Calculated properties

GaAl2N3 (I4/mmm); GLLB-SC; theoretical band gap: 4.49 eV [experimental value: GaAl2N3 (alloy, P63mc): band gap = 4.87 eV (film, optical transmittance and reflectance)]
Cu2Te2S (C2/m); HISS+SOC; density of states within about 0.2 eV of the Fermi level: 0.264 states/eV per atom
V2AlC MAX phase (P63/mmc), -3% uniaxial strain along [11-20]; r2SCAN; volume: 11.6 Å³ per atom
tetragonal Ba2IrAgN (P4/mmm, tetragonal); HSE06; density of states within about 0.4 eV of the Fermi level: 0.341 states/eV per atom
NiAgCu2 (P2/m); BLYP; density of states within about 0.2 eV of the Fermi level: 0.568 states/eV per atom; mean Fermi velocity: 4.594 10⁵ m/s
cubic AlSb, (001) in-plane biaxial strain of -2.4%; LDA; theoretical band gap: 0.96 eV [experimental value: unstrained AlSb (F-43m): band gap = 1.58 eV (indirect)]
H-phase Ti2AlC; HISS; density of states within about 0.2 eV of the Fermi level: 0.231 states/eV per atom
tetragonal Cs2GeF2Cl4 (I4/mmm, tetragonal), at 4 GPa; PBEsol; static permittivity: 5.5
tetragonal CaPd2Sn (P4/mmm, tetragonal); HSE06; elastic constant C13: 70.58 GPa; elastic constant C33: 110.1 GPa; elastic constant C44: 18.82 GPa; Poisson's ratio (Hill average): 0.371; longitudinal speed of sound in a polycrystal: 3.894 km/s; transverse speed of sound in a polycrystal: 1.765 km/s
tetragonal MgTaN2 (I41/amd, tetragonal); r2SCAN; volume: 10.2 Å³ per atom
monoclinic MgAgGaSe3 (Cm, monoclinic); r2SCAN; hole mass (harmonic mean over directions): 0.861 m_e
hexagonal KTlS2 (P-6m2, hexagonal); SCAN+rVV10; theoretical smallest direct gap: 2.135 eV